First-principles data

MgO in Fm-3m by r2SCAN meta-GGA → formation energy -2.97 eV per atom; vs lab value: formation enthalpy -600 kJ/mol (powder, tabulated experimental enthalpy)
Ba₂O₉Ta₅ in No. 123 by r2SCAN meta-GGA → formation energy -2.83 eV per atom